| compound | space group | case | theory | remark | result | experimental value |
|---|---|---|---|---|---|---|
| W2TaC2 | R-3m, no. 166 | - | GGA-PBEsol | - | density of states within about 0.2 eV of the Fermi energy 0.368 states/eV per atom | - |
| AuLaCa2Se4 | Cmmm, no. 65 | - | r²SCAN | - | formation energy -1.74 eV/atom | - |
| Zn2Pb4MgTe7 | Imm2, no. 44 | - | MACE-MPA-0 (machine-learned potential) | - | formation energy -0.36 eV/atom | - |
| Pd4PtCo4 | I4/mmm, no. 139 | - | EAM (force field) | - | second-order elastic constant C44 94.36 GPa; ν_H 0.357; isotropic aggregate V_P 4.955 km s⁻¹; speed of sound (shear waves, polycrystal) 2.336 km s⁻¹; Debye temperature Θ_D from the average sound velocity 330.6 K | - |
| C30H32N2O2 | P-1 | at 1 GPa | HSE06+D3(BJ) | - | atomic volume 8.0 Å³ per atom | C30H32N2O2 (P-1) at ambient pressure: volume = 9.14 Å³/atom (293 K, diffraction) |
| VOF3 | Aem2, no. 39 | - | HSE06+D3(BJ) | - | calculated energy band gap 4.65 eV | - |
| monoclinic ZrO2 | P2_1/c, no. 14 | - | mBJ | doubtful | reciprocal of the direction-averaged inverse hole effective mass 2.658 m_0 | - |
| ZnNaRbO2 | C2/c, no. 15 | - | MACE-MPA-0 (machine-learned potential) | - | bulk elastic modulus 49 GPa | - |
| Ga2CuMg6 | P-62m, no. 189 | - | HSE | - | formation energy -0.12 eV/atom | - |
| CoPd4Ga5 | P4/mmm | - | MACE-MPA-0 (machine-learned potential) | - | atomic volume 14.3 Å³ per atom | - |
| AlAu2Li | Fm-3m, no. 225 | - | PET-OMAD-S (machine-learned potential) | - | modulus of rigidity (Hill average) 36.05 GPa; VRH Young's modulus 96.83 GPa; second-order elastic constant C11 124.5 GPa; second-order elastic constant C12 91.83 GPa; second-order elastic constant C44 60.75 GPa; ν_H 0.343 | - |
| InAu2 | Pnma, no. 62 | - | DFT-LDA | - | density of states within about 0.4 eV of the Fermi energy 0.284 states/eV per atom | - |
| Au4PtY | F-43m, no. 216 | - | HSE | - | lowest zone-centre optic mode frequency (negative when imaginary) 17.12 cm⁻¹ | - |
| In4C2SSe | I-4, no. 82 | - | M06-SX | - | calculated E_g (direct) 1.407 eV; reciprocal of the direction-averaged inverse hole effective mass 0.220 m_0 | - |
| Hf3C2 | P-3m1 | - | r2SCAN+SOC | - | formation energy -0.93 eV/atom | - |
| AlIn2YSb4 | I4/mmm, no. 139 | - | r²SCAN | - | formation energy -0.27 eV/atom | - |
| Mn3Mg4S6Se | R3m, no. 160 | - | PBEsol+DMFT | - | largest screened d-shell local moment in the paramagnetic phase 4.812 μ_B; max. d-shell μ_inst 4.831 μ_B | - |
| Ti4N3 | Cmmm, no. 65 | - | PET-MAD-S 1.6 (machine-learned potential) | - | atomic volume 10.7 Å³ per atom | - |
| α-MoNiO4 | C2/m, no. 12 | - | MACE-MPA-0 (machine-learned potential) | - | atomic volume 12.8 Å³ per atom | - |
| Ni3Si | Pm-3m | -2% biaxial strain in the (110) plane | GGA-PBEsol | - | atomic volume 10.1 Å³ per atom | - |
| PdLuLiGe | F-43m, no. 216 | - | GGA-PBEsol | - | lowest zone-centre optic mode frequency (negative when imaginary) 146.9 cm⁻¹; birefringence (n_e − n_o) 0.000 | - |
| Cu3Au-type SnPt3 | - | ε_[111] = +2%, uniaxial | HSE12s | - | density of states within about 0.2 eV of the Fermi energy 0.228 states/eV per atom; Fermi-surface average of v_F 3.913 10⁵ m/s; total energy per atom referenced to zero strain 4.839 meV atom⁻¹; uniaxial stress (tension positive) 4.742 GPa | - |
| WAl2Mo2C5 | R3m | - | GGA-PBEsol | - | atomic volume 10.0 Å³ per atom | - |
| NiSr2O2Br2 | I4/mmm, no. 139 | spin-unpolarized | rev-vdW-DF2 | - | lattice parameter a 3.905 Å; lattice parameter c 17.96 Å; mass per unit volume 5.163 g/cm^3; ⟨d_NN⟩ 2.473 Å | - |
| MnMgRb2F6 | P4/mmm, no. 123 | (001) biaxial strain, ε = +1% | MACE-MPA-0 (machine-learned potential) | not the ground state | atomic volume 15.5 Å³ per atom | - |
| Ag2FeSe2O6 | R-3m | - | MACE-MPA-0 (machine-learned potential) | not the ground state | lowest zone-centre optic mode frequency (negative when imaginary) -112.4 cm⁻¹ | - |
| Pd9Fe2Hf | P4/mmm, no. 123 | (110) biaxial strain, ε = -1% | PBEsol+DMFT | - | calculated energy band gap 0.00 eV | - |
| Cu3Se2 | R32, no. 155 | pressure: 8 GPa | r2SCAN+SOC | - | atomic volume 15.5 Å³ per atom | Cu3Se2 (P-421m) at ambient pressure: volume = 17.54 Å³/atom (diffraction) |
| PtPd7 | Cmmm | -1.5% uniaxial strain along [001] | PET-MAD-S 1.6 (machine-learned potential) | - | atomic volume 14.9 Å³ per atom | - |
| NbV2Sb | Ama2 | - | HSE | - | calculated energy band gap 0.00 eV | - |
| SnPbO3 | R-3, no. 148 | - | r²SCAN | - | atomic volume 17.2 Å³ per atom | SnPbO3 (Fd-3m): volume = 15.39 Å³/atom (diffraction) |
| Hg2MgS3 | Cm, no. 8 | - | PET-OMat-S (machine-learned potential) | - | atomic volume 25.6 Å³ per atom | - |